First-principles data

optB88-vdW run on PtS2 in P-3m1, ultrathin sheet, 1 layer finished: cleavage energy = 0.51 J/m2
DFT (LDA) run on Bi2Br2ClI3, sheet (remark: doubtful) finished: ionization potential = 6.99 eV
rev-vdW-DF2 run on BN in Fmm2, sheet, 4 layers finished: electron affinity = 2.21 eV [experiment: BN (cubic, F-43m): electron affinity = -0.3 eV]
DFT-PBEsol run on NaI in Fm-3m, (110) surface, 4.5 Å film finished: mean distance to the nearest neighbour = 3.016 Å, distance between the film's outermost nuclei = 2.549 Å, shortest distance between two atoms = 3.016 Å
DFT-PBE run on BiSb in R3m, neutral antimony antisite on the bismuth site, 32-atom cell (remark: doubtful: the k-points may have missed a band edge, or a crossing of bands) finished: calculated gap between filled and empty levels = 0.077 eV
PET-OMat-S (machine-learned potential) run on TiPdSi2 in P21/m, (010) surface plane, 5.3 Å film finished: surface energy = 1.27 J/m2
DFT-r2SCAN run on β-Si3N4 in P63/m, (0001) surface plane, 4.4 Å film finished: electron affinity = 4.31 eV [experiment: Si3N4 (amorphous): electron affinity = 2.1 eV]
DFT-PBE run on Au2P3 in C2/m finished: lattice constant a = 5.947 Å, lattice constant b = 14.64 Å, lattice constant c = 4.774 Å [experiment: a = 5.863, b = 14.439, c = 4.674 Å (X-ray diffraction, on the paper's own axes)]
DFT-PBEsol run on FeCoB2 in Pmn21 finished: lattice constant a = 2.985 Å, lattice constant b = 5.212 Å, lattice constant c = 3.920 Å, density = 7.427 g/cm³, mean distance to the nearest neighbour = 1.950 Å, shortest distance between two atoms = 1.812 Å
DFT-PBE run on Cu4Zn in P-6m2 finished: lattice constant a = 2.607 Å, lattice constant c = 20.95 Å
rev-vdW-DF2 run on GeSb2S4 in R3m, neutral interstitial hydrogen, 28-atom cell finished: largest shift of a host atom = 0.283 Å
PBE+D3(BJ) run on TaMoS3Se in P3m1, neutral molybdenum antisite on the tantalum site, 24-atom cell (remark: doubtful) finished: density of states within about 0.4 eV of the Fermi level = 0.297 states/eV per atom
DFT-PBEsol run on RbKRe4As4 in C2/m, (010) surface, 5.9 Å film finished: work function = 3.92 eV
PET-OMAD-S+D3(BJ) (machine-learned potential) run on zinc-blende CdTe in F-43m, (110) surface, 6.9 Å film finished: surface energy = 0.49 J/m2
DFT-PBE run on PbCdTe2, neutral Te-on-Cd antisite in a sheet, 36-atom cell (remark: doubtful: the moment doesn't fit the electron count, so bands are partly filled on this k-mesh) finished: net spin moment of the cell = 0.993 μB, largest spin moment on one atom = 0.107 μB
DFT-PBEsol run on ordered W0.5Mo0.5Si2 in C2/m, (100) surface plane, 3.9 Å film finished: density of states within about 0.2 eV of the Fermi level = 1.135 states/eV per atom
DFT-r2SCAN run on Ti2NbN3 in I4/mmm, (001) surface plane, 12.8 Å film finished: work function = 3.06 eV
DFT-r2SCAN run on MgCrO4 in I41/amd, (110) surface plane, 7.0 Å film (remark: doubtful) finished: surface energy = 0.71 J/m2
DFT-PBE run on Sc3InAlN5 in I4mm, (110) surface plane, 6.7 Å film (remark: doubtful: it includes the strain energy of another functional's geometry) finished: surface energy = 0.86 J/m2
DFT-PBEsol run on FeNiB2 in Pmn21, (010) surface plane, 5.1 Å film finished: work function = 4.62 eV
rev-vdW-DF2 run on ordered W0.25Mo0.75Te2 in P-6m2, neutral tellurium vacancy defect (site 4 of 4), 36-atom cell, from the pure elements finished: formation energy = 2.32 eV
SevenNet-l3i5 (machine-learned potential) run on BaS2 in C2/c, neutral Li interstitial, 24-atom cell, Ba-rich finished: formation energy = -0.57 eV
PET-OMat-S (machine-learned potential) run on NiS in Fm-3m, (001) surface, 18.6 Å film finished: surface energy = 0.20 J/m2
DFT-PBE run on GaSb finished: lattice constant a = 6.216 Å, density = 5.295 g/cm³, mean distance to the nearest neighbour = 2.692 Å, mean distance from Sb to its 4 nearest neighbours = 2.692 Å [experiment: a = 6.09 Å (cubic, single crystal), density = 5.6 g/cm³]
DFT-PBEsol run on Fe3Co5 in Amm2 finished: magnetic moment = 1.89 μB/atom
SCAN run on alpha-quartz GeO2, (0001) surface plane, 5.7 Å film (remark: doubtful: it includes the strain energy of another functional's geometry) finished: surface energy = 1.92 J/m2
DFT-r2SCAN run on Ag3PS4 in Pmn21, (100) surface, 11.3 Å film finished: mean distance to the nearest neighbour = 2.215 Å, distance between the film's outermost nuclei = 11.07 Å, shortest distance between two atoms = 2.016 Å
DFT-PBE run on B2 CoGa in Pm-3m, (110) surface plane, 10.2 Å film finished: work function = 4.82 eV
DFT-PBE run on SnGe2SeTe2 in P3m1, (11-20) surface, 6.4 Å film (remark: doubtful: the cell's symmetry or starting geometry may have kept it from a lower structure) finished: electron affinity = 4.23 eV
AM05 run on Sn2Si6C7Ge in P3m1, neutral Si vacancy (site 1 of 6), 48-atom cell finished: density of states within about 0.4 eV of the Fermi level = 0.191 states/eV per atom
DFT-r2SCAN run on Tl3SbS3 in R3m, neutral sulfur antisite on the antimony site, 28-atom cell, from the pure elements (remark: doubtful: it includes the strain energy of another functional's geometry) finished: formation energy = 2.14 eV
DFT-PBE run on WAs2 in C2/m, (100) surface, 8.0 Å film finished: density of states within about 0.2 eV of the Fermi level = 0.690 states/eV per atom